Calculated properties

Formula; Space group; Case; Theory; Remark; Result; experiment
Hf₅Ru₃; P4/mmm, no. 123; -; MACE-MPA-0 (machine-learned potential); without LO-TO splitting; top optical phonon 195 cm-1; -
HfTi₂SiC₄; P3m1, no. 156; (0001) biaxial strain, ε∥ = +1.6%, ε⊥ = 0; r2SCAN; without LO-TO splitting; top optical phonon 804 cm-1; -
NaSbO₂; C2/c, no. 15; -; HSE06; -; "lattice constant a 7.484 Å; lattice constant b 7.949 Å; lattice constant c 5.512 Å; density 4.577 g/cm³; mean distance to the nearest neighbour 2.056 Å; β of the conventional cell 128.5 °"; -
MgVO₂; C2/m, no. 12; +1% [100] uniaxial strain; LC-ωPBE; -; calculated band gap 8.57 eV; -
LiN3; R-3m; -; LDA; -; energy of formation -0.39 eV/atom; LiN3 (C2/m): formation enthalpy = 10.8 kJ/mol (298 K)
ordered Cs₀.₅K₁.₅ZnSe₂; Cm, no. 8; -; PET-MAD-S 1.6 (machine-learned potential); -; "shear modulus (Hill average) 8.97 GPa; Young's modulus (Hill average) 23.64 GPa; Poisson's ratio (Hill average) 0.318; longitudinal speed of sound in a polycrystal 3.012 km/s; transverse speed of sound in a polycrystal 1.555 km/s; elastic Debye temperature 164.6 K"; -
Fr₂CaH₄; I4/mmm, no. 139; -; PBEsol; -; energy of formation -0.33 eV/atom; -
YTiBr₆; R3, no. 146; -; r2SCAN; doubtful: the run may have ended in a false, metastable or unconverged electronic or spin state; "density of states within about 0.4 eV of the Fermi level 0.361 states/eV per atom; spin polarisation near the Fermi level 99.97 %"; -
ordered In₁.₅Al₀.₅O₃; P6̄m2, no. 187; uniaxial strain ∥ [112̄0]: +1.6%, transverse dimensions constant; rSCAN; -; calculated smallest direct gap 2.115 eV; -
Ta4RhAu3; I4/mmm; -; HSE06; -; calculated band gap 0.00 eV; -
PoAlGaS4; I-4; -; DSH; -; calculated band gap 2.89 eV; -
Zr₂N; Pnnm, no. 58; -; HSE06; doubtful: it includes the strain energy of another functional's geometry; energy relative to the P42/mnm structure 0.03 meV/atom; -
ordered BeSi₀.₅Ge₀.₅P₁.₅Sb₀.₅; P1, no. 1; -; PBEsol; -; volume 18.6 Å³/atom; -
ScMnRhPt; F-43m; -; HSE06; -; bulk modulus 155 GPa; -
Al₄BAs₃P₂; R3m, no. 160; -; N12; doubtful: it includes the strain energy of another functional's geometry; energy of formation -0.23 eV/atom; -
AgCuZnSiTe₂Se₂; P1, no. 1; -; LDA; -; mean electron mass 0.08 m_e; -
YLuCuO2; I4mm; -; MACE-MPA-0 (machine-learned potential); without LO-TO splitting; top optical phonon 492 cm-1; -
CdPt₅P; P4/mmm, no. 123; at the lattice parameters of MgPt₅P; HSEsol; -; lowest optical phonon at the zone centre (negative if imaginary) 68.46 cm⁻¹; -
Ta; Im-3m; +2% uniaxial strain along [001], other dimensions held; BEEF-vdW; -; "resistivity times mean free path, ρλ (in the basal plane) 4.374 10⁻¹⁶ Ω m²; resistivity times mean free path, ρλ (along c) 4.593 10⁻¹⁶ Ω m²; energy relative to the unstrained cell 5.206 meV/atom; uniaxial stress, positive in tension 4.753 GPa"; -
W₂VC₃; Cm, no. 8; -; PET-OMat-S (machine-learned potential); -; energy of formation -0.22 eV/atom; -
Cu₃Zn; P6̄m2, no. 187; -; optB88-vdW; -; "density of states within about 0.2 eV of the Fermi level 0.297 states/eV per atom; mean Fermi velocity 10.10 10⁵ m/s"; -
ordered Cs₀.₅K₀.₅BiO₂; C2, no. 5; -; r2SCAN; -; "lowest optical phonon at the zone centre (negative if imaginary) 33.74 cm⁻¹; mean electronic relative permittivity 3.672; long-wavelength refractive index (mean over directions) 1.916"; -
Sn₃ZnSe₄; Amm2, no. 38; -; PET-OMat-S (machine-learned potential); -; lowest optical phonon at the zone centre (negative if imaginary) 20.74 cm⁻¹; -
NiCu₄Sn; F4̄3m, no. 216; -; PBEsol; without LO-TO splitting; top optical phonon 371 cm-1; -
MAX-phase Mo₂GaC; -; (0001) biaxial strain, ε∥ = +2%, ε⊥ = 0; HSE06; -; lowest optical phonon at the zone centre (negative if imaginary) 77.21 cm⁻¹; -
Ba4MgZn; P4/mmm; -; HISS; without LO-TO splitting; top optical phonon 160 cm-1; -
NbPt₂; Immm, no. 71; -; LDA; -; "density of states within about 0.2 eV of the Fermi level 0.558 states/eV per atom; mean Fermi velocity 6.068 10⁵ m/s"; -
ZnO; P6₃mc, no. 186; (112̄0) biaxial strain, ε = -1%; r2SCAN; -; lowest optical phonon at the zone centre (negative if imaginary) 29.71 cm⁻¹; -
Ti₆NbAlC₄; P6̄m2, no. 187; -; HSE06; -; energy of formation -0.82 eV/atom; -
MgLaScCd; F4̄3m, no. 216; -1% [100] uniaxial strain; SevenNet-0 (machine-learned potential); -; "energy relative to the unstrained cell 0.307 meV/atom; uniaxial stress, positive in tension -0.361 GPa"; -
BaPbBO3Br; P3; -; PBEsol; -; static permittivity 9.6; -
Sr₂SnO₄; P2₁/m, no. 11; -; HSE06; -; calculated smallest direct gap 4.166 eV; Sr2SnO4 (Cmce): optical gap = 4.6 eV (roughly, at an unstated temperature, by optical absorption)